Calculations on Ca2FePd2Sb4 [I4/mmm] with PBE yield a V/N of 23 A^3/atom. Calculations on rhombohedral CdMnTe₂ [R3m] with PBE (remark: not the ground state) yield a unit-cell parameter a of 4.601 angstrom, a c lattice constant of 22.30 angstrom, a volumetric mass density of 5.147 g/cm³, a ⟨dNN⟩ of 2.772 angstrom, a smallest first-neighbour distance of tellurium of 2.729 angstrom and a longest Te–neighbour distance in the first coordination sphere of 2.864 angstrom. With r²SCAN, we obtain for a sheet of InSe a ⟨dNN⟩ of 2.652 angstrom, an out-of-plane distance between the outermost atoms of 5.327 angstrom, a unit-cell parameter a of 4.036 angstrom and an average nearest-neighbor distance at the 4-coordinate In site of 2.688 angstrom. Calculations on rhombohedral NaIF₂ [R-3m] with PBEsol yield a volumetric mass density of 3.482 g/cm³, a ⟨dNN⟩ of 2.116 angstrom, a unit-cell parameter a of 6.037 angstrom, a c lattice constant of 8.519 angstrom and an average nearest-neighbor distance at the 2-coordinate Na site of 2.157 angstrom. Calculations on orthorhombic NaOH [Pbcm] with SevenNet-0 (machine-learned potential) yield a Debye temperature from elastic constants of 467.1 K. With PET-MAD-S 1.6 (machine-learned potential), we obtain for tetragonal Pb₂ZrTiO₆ [I4mm] (+0.5% [001] uniaxial strain) a V/N of 14 A^3/atom. With PBEsol, we obtain for HfTi3O8 [Cmmm] a longest Ti–neighbour distance in the first coordination sphere of 2.012 angstrom. With r2SCAN+rVV10, we obtain for tetragonal PtNiSi₂ [P4mm] (+3% [100] uniaxial strain) a V/N of 13 A^3/atom. With PBEsol, we obtain for tetragonal MnFeNi₆ [P4/mmm] (biaxially strained by +1.6% in the (001) plane) a net spin moment of 1.2 μ_B/atom. Calculations on tetragonal SnWTe₈ [P422] with optB88-vdW (remark: without LO-TO splitting) yield a highest Γ-point phonon frequency of 151 cm-1. With r²SCAN, we obtain for monoclinic GaAl₃N₄ [Cc] a theoretical band gap of 3.9 eV. In experiments on GaAl3N4 (alloy, P63mc), the band gap is 5.2 eV (film, doped, 295 K, photoluminescence). Calculations on monoclinic Au₃Ag₅ [Pm] with SevenNet-l3i5 (machine-learned potential) yield a lowest ω_opt(Γ) (< 0 if imaginary) of 44.63 cm-1. With PBEsol, we obtain for hexagonal NbB₂ (+1% [1-100] uniaxial strain) a V/N of 9 A^3/atom. With LAK, we obtain for orthorhombic AlBNSb [Pmm2] an electronic DOS in a window of about ±0.2 eV centered on the Fermi energy of 0.219 states/eV per atom and an average electron speed at the Fermi level of 7.742 10⁵ m/s. With PBE+D3(BJ), we obtain for trigonal VWS₂Se₂ [P3m1] a net spin moment of 0.1 μ_B/atom. With HSE06@PBE, we obtain for tetragonal ZnSn₃O₄ [P4mm] a theoretical band gap of 1.8 eV. With HSE06, we obtain for an ultrathin sheet of HfVSe₂Te₂ a net spin moment of 0.3 μ_B/atom. With PBEsol, we obtain for AuAsSSe [R3m] (at 3 GPa) a directionally averaged hole effective mass (harmonic mean) of 0.505 m_0. With PET-OMAD-S (machine-learned potential), we obtain for trigonal Ca₂Mg₄PBi₃ [P3m1] a ΔEf of -0.6 eV per atom. With r2SCAN+D3(BJ)-ATM, we obtain for orthorhombic MgZnO₂ [Pmc2₁] (+3% [100] uniaxial strain) a direction-averaged optical dielectric constant of 3.409 and a n_avg (long-wavelength limit, mean over directions) of 1.846. Calculations on tetragonal SrAg₂As₂ [I4/mmm] with PBE yield a volumetric mass density of 6.616 g/cm³, a ⟨dNN⟩ of 2.817 angstrom, a unit-cell parameter a of 4.406 angstrom, a c lattice constant of 11.72 angstrom and an average nearest-neighbor distance at the 4-coordinate Ag site of 2.735 angstrom. With PBE, we obtain for rhombohedral ZnCdTe₂ [R3m] (biaxially strained by +0.75% in the (0001) plane) a unit-cell parameter a of 4.553 angstrom, a c lattice constant of 44.33 angstrom, a volumetric mass density of 5.420 g/cm³, a ⟨dNN⟩ of 2.744 angstrom, a smallest first-neighbour distance of zinc of 2.674 angstrom and a longest Zn–neighbour distance in the first coordination sphere of 2.750 angstrom. Calculations on Ge3Si3N8 [Pm] (-2% biaxial strain in the (001) plane) with PBE yield a strain energy Es of 12.47 meV/atom and a mean biaxial stress (tension positive) of -8.228 GPa. Calculations on rhombohedral ZnPb₄Se₄S₄ [R3m] with PBE+D3(BJ) yield a theoretical band gap of 0.0 eV. With rSCAN, we obtain for Cd4Se3S [Pm-3m] (+2% biaxial strain in the (001) plane) (remark: doubtful) an electronic DOS in a window of about ±0.2 eV centered on the Fermi energy of 0.044 states/eV per atom. Calculations on alpha-Sn with LDA yield an electronic DOS in a window of about ±0.2 eV centered on the Fermi energy of 0.053 states/eV per atom, a G_Hill of 23.63 GPa, a Hill Young's modulus EH of 60.48 GPa, an elastic constant C11 of 68.53 GPa, an elastic constant C12 of 34.46 GPa and an elastic constant C44 of 29.41 GPa. Measurements on Sn (Fd-3m) find a C11 of 69 GPa (semiconducting form), a C12 of 29.3 GPa (semiconducting form) and a C44 of 36 GPa (gray tin (α), single crystal). Measurements on Sn (I41/amd) find a shear modulus of 20.8 GPa (polycrystal, rolled). Measurements on Sn (β, I41/amd) find a Young's modulus of 49.9 GPa (293 K). With PBEsol+U, we obtain for orthorhombic ZnSnCSe [I2₁2₁2₁] (+1.5% [010] uniaxial strain) a V/N of 19 A^3/atom. With r2SCAN+rVV10, we obtain for rhombohedral HfSi₄C₃Ge₂ [R3m] a volumetric mass density of 5.620 g/cm³, a ⟨dNN⟩ of 2.089 angstrom, a unit-cell parameter a of 3.059 angstrom, a c lattice constant of 51.63 angstrom and a mean first-shell distance ⟨R⟩ for the Hf site of 2.166 angstrom. With PBE, we obtain for Mn2Ir4HgGe [R-3m] (-3% biaxial strain in the (0001) plane) an electronic DOS in a window of about ±0.2 eV centered on the Fermi energy of 0.563 states/eV per atom, a spin polarization around the Fermi energy of 80.95 %, a highest spin moment of any atom of 3.299 μB, a strain energy Es of 31.51 meV/atom and a mean biaxial stress (tension positive) of -11.33 GPa. With EAM (force field), we obtain for orthorhombic Mg₃Cu₅ [C222] (+1% [001] uniaxial strain) a strain energy Es of 0.210 meV/atom and a σ (uniaxial, tension positive) of 0.388 GPa. Calculations on monoclinic TaPtSe₄ [C2/m] with PBE+D3(BJ) yield a V/N of 22 A^3/atom. Calculations on orthorhombic Mg₃HgO₄ [Cmmm] (biaxially strained by -0.75% in the (100) plane) with PBE yield a longest O–neighbour distance in the first coordination sphere of 2.393 angstrom and a strain along the (100) plane normal of 0.618 %.